First-principles data

Task: estimate the r2SCAN meta-GGA result for ZrPd₂Ag (P4/mmm).
Answer: volume 17.2 Å3/atom

Experiment gives AgInSe2 (I-42d) a volume of 27.27 Å³/atom (diffraction).
Q: What does r2SCAN meta-GGA give for AgInSe₂ (silver indium selenide) (P2₁)?
A: The volume is 28.3 Å3/atom.

Q: What does DFT (PBEsol) give for Hf₆MnAs₂ (P-62m)?
A: The volume is 18.3 Å3/atom.

Q: What does PET-OMat-S (machine-learned potential) give for Li₃PTe₂Se₂ (Pc)?
A: The volume is 26.9 Å3/atom.

Task: estimate the PET-OMat-S (machine-learned potential) result for Ta₂WCo₅ (Pmmm).
Answer: volume 12.9 Å3/atom

Q: What does DFT (PBEsol) give for TaNb₂W₃ (P2/m)?
A: The volume is 16.4 Å3/atom.

Task: estimate the DFT (PBEsol) result for PdPt₅CoAl₂ (Fmm2).
Answer: volume 14.0 Å3/atom

As measured, NbIr (P4/mmm) has a volume of 15.68 Å³/atom (diffraction).
Q: What does MACE-MPA-0 (machine-learned potential) give for NbIr (Pnma)?
A: The volume is 16.2 Å3/atom.

Q: What does DFT (PBEsol) give for CdHg4S2Se3 (Imm2)?
A: The volume is 27.3 Å3/atom.

Task: estimate the DFT (PBEsol) result for InBiO₄ (Cmmm).
Answer: volume 13.4 Å3/atom

Task: estimate the r2SCAN meta-GGA result for Sc2Pt2Pd2ZnCd (P-4m2).
Answer: volume 16.4 Å3/atom

Q: What does SevenNet-0 (machine-learned potential) give for La₄Zn₂In (R-3m)?
A: The volume is 31.2 Å3/atom.

In the lab, KTaO3 (Pm-3m) shows a volume of 12.69 Å³/atom (298 K, diffraction).
Q: What does MACE-MPA-0 (machine-learned potential) give for KTaO3 (P4mm)?
A: The volume is 13.1 Å3/atom.

Task: estimate the HSE06 hybrid DFT result for Fr₂MgSe₂ (Ibam).
Answer: volume 39.2 Å3/atom

Task: estimate the HSE06 hybrid DFT result for MgBe₇C₄ (P-43m).
Answer: volume 7.5 Å3/atom

Q: What does MACE-MPA-0 (machine-learned potential) give for Y3Pd2Sn3 (P-62m)?
A: The volume is 24.1 Å3/atom.